DFT results

At the PBEsol level, a (11-20)-oriented Al3CuNi surface in P3m1 (8.1 Å film) shows a surface energy γ of 1.55 J/m2.

At the PBEsol level, NbAlSrBaO6 in I4/mmm (remark: doubtful) shows an effective mass of electrons of 0.40 m0.

At the r²SCAN level, the (11-20) surface of Y4AgHg2In in R-3m (12.9 Å film) shows an electronic DOS in a window of about ±0.2 eV centered on the Fermi energy of 0.817 states/eV per atom.

According to r²SCAN, a magnesium substitutional on sodium in AlNaSi in P4/nmm (12.5% Mg) has an electronic DOS in a window of about ±0.4 eV centered on the Fermi energy of 0.152 states/eV per atom.

According to PBE+D3(BJ), neutral antisite sulfur on the tin sublattice (site 2 of 2) in Sn2TiHfS8 in P3m1 (36-atom cell) has a mean radial shift ⟨Δr⟩ of the defect's first neighbours (negative if inward) of -0.114 Å and a largest atomic shift in the host crystal of 0.117 Å.

At the PBE+D3(BJ) level, neutral antisite germanium on the selenium sublattice in SnGeS3Se in P3m1 (24-atom cell) shows a mean radial shift ⟨Δr⟩ of the defect's first neighbours (negative if inward) of 0.050 Å and a largest atomic shift in the host crystal of 0.334 Å.

At the PBE0@PBE level, a sheet of WS2 in P63/mmc (4 layers) shows a calculated Eg of 2.18 eV. Measurements on WS2 (P63/mmc) find a band gap of 2.73 eV (monolayer, two-photon absorption).

According to PBEsol, an erbium substitutional on titanium in TiO2 in P6222 (1 in 9) has a calculated largest eigenvalue gap in the neighborhood of the Fermi level of 2.844 eV and a calculated gap between the highest occupied and lowest unoccupied levels of 0.377 eV. Experiment gives undoped TiO2 (anatase, I41/amd) a band gap of 3.2 eV.